First-principles data

| crystal | space group | system | method | remark | result | measured |
|---|---|---|---|---|---|---|
| cubic dititanium carbide | - | - | optB88-vdW | - | ΔH_f -0.70 eV per atom | - |
| Al2ZnGeN4 | I-42m | - | r²SCAN | - | aa component of the lattice thermal conductivity tensor at 300 K (BTE with r2SCAN force constants) 81.78 W m⁻¹ K⁻¹; b-axis lattice thermal conductivity at 300 K from the Boltzmann transport equation with r2SCAN 81.78 W m⁻¹ K⁻¹; κ_L along c at 300 K (r2SCAN-BTE) 73.56 W m⁻¹ K⁻¹; mean free path above which phonons carry half of the heat at 300 K (Boltzmann transport, r²SCAN) 333.9 nm; r2SCAN-BTE orientationally averaged lattice thermal conductivity at 300 K in the isotopically pure limit 86.57 W m⁻¹ K⁻¹; τ_4ph⁻¹/τ_tot⁻¹ for heat-carrying modes (r2SCAN-BTE, T = 300 K) 3.0 % | - |
| SnNb2O6 | C2/c | - | HSE06, of the electrons alone, at long wavelengths | - | optical birefringence 0.241; refraction index 2.375 | - |
| Nb2S | P4/nmm | - | isotropic Eliashberg theory in r²SCAN | - | T_c (isotropic Migdal–Eliashberg) 8.0 K | - |
| RhPBr2 | C2/m | temperature: 300 | Boltzmann equation in r²SCAN+rVV10 | - | Tr(κ_L)/3 at 300 K from DFT (r2SCAN) and the Boltzmann transport equation 7.12 W m⁻¹ K⁻¹; κ_lat along the lowest-conductivity axis (T = 300 K, r2SCAN+rVV10) 1.12 W m⁻¹ K⁻¹; ratio of κ_L in the most conductive direction to that in the least conductive at 300 K (Boltzmann transport, r²SCAN) 10.61; mean fractional phonon linewidth ⟨Γ/ω⟩ at T = 300 K from vdW-corrected r²SCAN 0.9 %; ratio of coherence conductivity κ_c to total lattice thermal conductivity κ_L at 300 K (BTE with the r2SCAN functional) 1.00 % | - |
| Tl2SeCl6 | Fm-3m | - | HSEsol | - | magnetization M 0.00 μB/atom | - |
| Co6H | P-31m | - | r²SCAN+DMFT at 600 K with a fixed double counting, paramagnetic, from the conductivity under 0.5 eV | - | plasma energy from the DMFT conductivity integrated up to 0.5 eV 6.01 eV | - |
| Pd2Mg5 | P6_3/mmc | - | r²SCAN, from the optical spectrum | - | plasma frequency ω_p of the free electrons 4.96 eV | - |
| ZrBiO4 | P-1 | - | a photodiode's simulation (drift-diffusion, with HSE06's gap and AMSET on r²SCAN's bands) | - | photodetector bandwidth 1.43 GHz; bandwidth-efficiency product 1.43 GHz; J_sat 226.0 A/cm²; quantum efficiency η at λ = 193 nm 100 % | - |
| BeAg2SiS4 | I-4 | - | Slack's formula on r²SCAN's elastic constants | - | κ_lat at 300 K from Slack's equation 1.7 W m⁻¹ K⁻¹ | - |
| IrCuSr2O6 | I4/m | - | r²SCAN | the magnetic order is undecided | magnetization M 0.00 μB/atom | - |
| ScPtSn | P-62c | - | r²SCAN, from the optical spectrum | - | plasma frequency ω_p of the free electrons 1.91 eV | - |
| Sn4Mg4Ca3 | Immm | - | r²SCAN | - | ΔH_f -0.56 eV per atom | - |
| TlHg6 | P4/mmm | (001)-oriented surface | r²SCAN | - | surface energy 0.25 J m⁻² | - |
| CsAsCl4 | P2_1 | - | Boltzmann equation in r²SCAN | - | mode-averaged phonon linewidth normalized by frequency at 300 K with the r2SCAN meta-GGA 13.0 % | - |
| Bi2GeO5 | Cmc2_1 | - | r²SCAN+rVV10 | - | crystallographic density D_x 8.26 g/cm3; energy above the lowest-energy combination of other phases -1 meV per atom; E_coh 4.52 eV per atom | - |
| Sb2TeS2 | C2/m | - | r²SCAN+rVV10 | - | crystallographic density D_x 4.98 g/cm3; energy above the lowest-energy combination of other phases 34 meV per atom; E_coh 3.05 eV per atom | - |
| Cd2Ge2As3P | C2 | - | an optimally tuned hybrid with spin-orbit coupling | - | calculated energy band gap 0.72 eV | - |
| bcc molybdenum | - | (110)-oriented surface | r²SCAN | - | WF 4.58 eV | work function 4.95 eV ((110) face) |
| lutetium pyrogermanate | C2/m | - | DD-RSH-CAM with spin-orbit coupling | - | calculated lowest direct band-to-band transition energy minus band gap in DD-RSH-CAM 0.00 eV | - |
| Zn4CaTe5 | I-4m2 | - | r²SCAN+rVV10 | - | calculated energy band gap 1.66 eV | - |
| Mg2SrP2 | P-3m1 | - | r²SCAN | - | shear modulus μ 45 GPa; Young's modulus E 107 GPa | - |
| Zr6CO2 | P-31m | - | r²SCAN, harmonic | - | r2SCAN-calculated lowest optical vibrational frequency at Γ (minus sign for imaginary modes) 115 cm⁻¹; highest q = 0 phonon frequency from the analytic part of the r2SCAN dynamical matrix 537 cm⁻¹; r2SCAN minimum phonon frequency ω_min over cell-doubling modes (< 0 if imaginary) 80 cm⁻¹; frequency of the leading phonon instability in r²SCAN (negative, 0 if no mode is unstable) 0 cm⁻¹; maximum phonon frequency (r2SCAN) 538 cm⁻¹; mean vibrational frequency from the r²SCAN functional 246 cm⁻¹ | - |
| ZrHfSb | Pnma | - | r²SCAN | - | crystallographic density D_x 9.72 g/cm3; energy above the lowest-energy combination of other phases 3 meV per atom; E_coh 5.51 eV per atom; DOS at E_F 0.75 per eV per atom | - |